According to G₀W₀@r2SCAN, Li<sub>2</sub>TiGeO<sub>5</sub> in P4/nmm (on the r2SCAN structure) has a computed band gap of 6.52 eV.
According to OFR2, SbTeI in C2/m has a computed band gap of 0.84 eV. Experiment gives SbTeI (phase not stated) an optical gap of 1.25 eV (along c, light polarised E parallel to c).
At the PBE+D3 level, NaV2O5 in Pmmn shows a computed band gap of 0.77 eV. In experiments on it, the optical gap is 0.9 eV (single crystal, 300 K, ellipsometry).
At the B3LYP level, CrOCl in Pmmn (remark: it relaxed far from the starting structure) shows a computed band gap of 3.54 eV. When CrOCl (Pmmn) is measured, the band gap is 3.2 eV.
According to BLYP, gamma-CsPbI<sub>3</sub> has a computed band gap of 1.98 eV.
At the HSE06+D3 level, CsIO<sub>3</sub> in R3m shows a computed band gap of 4.26 eV. As measured, it has a band gap of 4.2 eV (powder).
At the B3LYP level, double perovskite Ba<sub>2</sub>MgWO<sub>6</sub> shows a computed band gap of 4.66 eV.
According to G₀W₀@HSE06, monoclinic GeP in C2/m (on the r2SCAN+rVV10 structure) has a computed band gap of 1.33 eV. As measured, it has a band gap of 0.9 eV.
At the revPBE+D3 level, Ca<sub>2</sub>ZnSi<sub>2</sub>O<sub>7</sub> in P-42<sub>1</sub>m shows a computed band gap of 4.31 eV.
According to hybrid DFT (HSE06), KInS<sub>2</sub> in C2/c (on the r2SCAN+rVV10 structure) has a computed band gap of 3.26 eV.
At the SCAN level, BaCuSF in P4/nmm shows a computed band gap of 1.84 eV. Experimentally, it has a band gap of 3.2 eV (optical measurement).
According to CAM-B3LYP, trigonal Te in P3121 (on the r2SCAN+rVV10 structure) has a computed band gap of 2.87 eV. In the lab, Te (P3121) shows a band gap of 0.33 eV (298 K).
At the DD-RSH-CAM with spin-orbit coupling level, alpha-TeO<sub>2</sub> in P4<sub>1</sub>2<sub>1</sub>2 (on the r2SCAN structure) shows a computed band gap of 4.82 eV. Measurements on it find an optical gap of 3.5 eV.
According to hybrid DFT (HSE06), 1T-ZrS<sub>2</sub> in P-3m1 has a computed band gap of 1.97 eV. Experimentally, it has a band gap of 1.68 eV (n-type).
According to TASK, ilmenite-type NiTiO<sub>3</sub> (on the r2SCAN+U structure) has a computed band gap of 2.16 eV.
At the CAM-B3LYP level, Nd<sub>2</sub>Te<sub>3</sub> in Pnma (on the r2SCAN+rVV10 structure) (remark: 4f levels left out) shows a computed band gap of 2.78 eV. In experiments on Nd2Te3 (phase not stated), the band gap is 0.8 eV.
According to PBE0, Sr<sub>2</sub>SnSe<sub>5</sub> in P2<sub>1</sub>2<sub>1</sub>2 has a computed band gap of 2.54 eV.
According to HSE06+D3, InBr3 in C2/m has a computed band gap of 3.77 eV.
At the r2SCAN0 level, 3C-SiC shows a computed band gap of 3.16 eV. Measurements on SiC (F-43m) find a band gap of 2.2 eV (3C, 298 K).
According to DFT (r2SCAN), 1T-ZrSe<sub>2</sub> has a computed band gap of 0.76 eV. In the lab, it shows an optical gap of 1.2 eV (nominal composition, actually Se-deficient, optical measurements).
At the RPBE level, rhombohedral perovskite CsGeI<sub>3</sub> (remark: it relaxed far from the starting structure) shows a computed band gap of 2.23 eV. In the lab, CsGeI3 (R3m) shows a band gap of 1.6 eV.
At the r2SCAN+D4 level, AlSb in F-43m shows a computed band gap of 1.49 eV. Experimentally, AlSb (F-43m) has a band gap of 1.6 eV.
At the hybrid DFT (HSE06) level, Sb<sub>2</sub>O<sub>5</sub> in C2/c shows a computed band gap of 2.44 eV. Experiment gives Sb2O5 (phase not stated) a band gap of 3.0 eV (anodic passive film on the metal).
According to CAM-B3LYP, KAg<sub>2</sub>SbS<sub>4</sub> in I-42m (on the r2SCAN+rVV10 structure) has a computed band gap of 3.95 eV.